[HSE12s] tetragonal Pd₄Ag₄Ge (space group I4/mmm): calculated band gap = 0.00 eV
[QSGW] tetragonal ordered Mg₀.₂₅Zn₀.₇₅O (space group P4̄m2): calculated band gap = 4.55 eV; vs observed: Mg0.25Zn0.75O (alloy, wurtzite, P63mc): band gap 3.8 eV (film, 300 K, optical absorption)
[r2SCAN] rhombohedral Mg₃Ba₃AsP₂H₃ (space group R3): calculated band gap = 2.26 eV
[LDA] monoclinic Pb₃Mg₂BaS₆ (space group C2/m): calculated band gap = 0.96 eV
[LDA] orthorhombic Si₇C (space group Amm2), -3% biaxial strain parallel to (010): calculated band gap = 0.00 eV
[r2SCAN] Cu2HgSnTe3Se (space group Cm): calculated band gap = 0.00 eV
[HSE06] monoclinic ordered InAs₀.₇₅P₀.₂₅ (space group Cm): calculated band gap = 0.63 eV
[HSE06] ScIn2AlN4 (space group R-3m), at 8 GPa: calculated band gap = 3.02 eV
[r2SCAN] monoclinic SnThK₂Se₂S₂ (space group P2/m): calculated band gap = 1.57 eV
[HSE06] tetragonal PdNb₆Ta (space group I4/mmm): calculated band gap = 0.00 eV
[HSE12s] orthorhombic In₂Ga₃N₄Sb (space group Imm2): calculated band gap = 0.00 eV
[r2SCAN] cubic RhRuZrMg (space group F4̄3m): calculated band gap = 0.00 eV
[HSE06] ferroelectric LiNbO3 (space group R3c), +1% biaxial strain in the (0001) plane: calculated band gap = 5.02 eV; vs observed: unstrained LiNbO3 (trigonal, R3c): band gap 4.0 eV
[PBEsol] tetragonal Ga₂Cu₂Y (space group I4/mmm), keeping the YZn₂Ga₂ lattice: calculated band gap = 0.00 eV
[WC] rhombohedral ZnNaCl₃ (space group R3̄), keeping the NaMnCl₃ lattice: calculated band gap = 3.74 eV
[sX-LDA] tetragonal PbCs₂H₄ (space group I4/mmm): calculated band gap = 0.00 eV
[HSE06] orthorhombic Cd₂Ca₃ (space group Immm): calculated band gap = 0.00 eV
[PBEsol+DMFT] cubic SnNiLuLi (space group F4̄3m), -1% biaxial strain parallel to (001): calculated band gap = 0.37 eV
[HSE06] monoclinic Al₃CuIrRu (space group P2/m): calculated band gap = 0.00 eV
[r2SCAN] rhombohedral CdPdScBa (space group R3m): calculated band gap = 0.00 eV
[HSE06] Cu2ZnGeS2Se2 (space group Fmm2), on the lattice of Cu2ZnSiS2Se2: calculated band gap = 1.26 eV; vs observed: Cu2ZnGeS2Se2 (alloy, I-4): band gap 1.69 eV (film, external quantum efficiency edge)
[HSE06+D3(BJ)] MgThIBr5 (space group Cm): calculated band gap = 4.07 eV
[optB86b-vdW] cubic ordered BaTe₀.₇₅Se₀.₂₅ (space group Pm3̄m): calculated band gap = 1.63 eV
[DD-r2SCANH] rhombohedral GaRbCs₂F₆ (space group R3̄): calculated band gap = 11.89 eV
[MS2] Rb2SF4Br2 (space group I4/mmm): calculated band gap = 1.36 eV
[HSE12] cubic Ag₇P (space group Fm3̄m): calculated band gap = 0.00 eV
[PBEsol] orthorhombic MoO₃ (space group Pbcm): calculated band gap = 1.08 eV; vs observed: MoO3 (orthorhombic alpha-MoO3, Pnma): band gap 3.2 eV
[HSE06] monoclinic BiMg₂Ba₄AsSb₂ (space group Pm): calculated band gap = 1.11 eV
[r2SCAN] rhombohedral MgCaLi₂Cl₆ (space group R3): calculated band gap = 6.48 eV
[M11] cubic CdFeCs₂C₆N₆ (space group Fm3̄m), under 8 GPa pressure: calculated band gap = 10.56 eV
[B1WC] Na2Ag2Br3I (space group C2): calculated band gap = 3.45 eV
[r2SCAN] hexagonal MoN (space group P6₃/mmc), biaxially strained by +2.4% in the (101̄0) plane, cell otherwise fixed: calculated band gap = 0.00 eV; vs observed: unstrained MoN (phase not stated): band gap 0 eV (a metal, no gap)